Simulation summary

YInS₃ (Cmc2₁) | rev-vdW-DF2 | average volume per atom 26 A^3/atom
Al₂Cu₃ (R3̄m) | r2SCAN | average volume per atom 13 A^3/atom
TlSe-type thallium monosulfide | r2SCAN | average volume per atom 27 A^3/atom; vs observed: volume 25.76 Å³/atom (diffraction)
BaGaP₂O₈ (C2/m) | r2SCAN | average volume per atom 14 A^3/atom
ZrTi3B2 (P-1) | HSE06 | average volume per atom 14 A^3/atom
CuBiOTe (P4/nmm) | MACE-MPA-0 (machine-learned potential) | average volume per atom 20 A^3/atom
U₂Ni₃Al (P6₃/mmc), uniaxial strain ∥ [112̄0]: +1.6% | SevenNet-0 (machine-learned potential) | average volume per atom 15 A^3/atom
AlW3 (Immm) | PBEsol | average volume per atom 15 A^3/atom
C4H12Si (Pnma), at 8 GPa | rVV10 | average volume per atom 7 A^3/atom
Ba2HfTaO6 (P4/mmm), +2% biaxial strain in the (110) plane | r2SCAN | average volume per atom 14 A^3/atom
CrMn₃ (Pm3̄m) | PBEsol | average volume per atom 11 A^3/atom
La2Pd2Au3 (C2/m) | PBEsol | average volume per atom 21 A^3/atom
Bi₂GaS₄Cl (C2/m), at p = 1.5 GPa | r2SCAN | average volume per atom 22 A^3/atom
RuAlO4 (P21/c) | r2SCAN | average volume per atom 10 A^3/atom
Rb2SrSn2Te4 (C2/m) | PBEsol | average volume per atom 37 A^3/atom
Bi2Ge3O9 (P63/m), +0.5% biaxial strain in the (0001) plane | PBEsol | average volume per atom 15 A^3/atom; vs observed: unstrained Bi2Ge3O9 (P63/m): volume 14.86 Å³/atom (diffraction)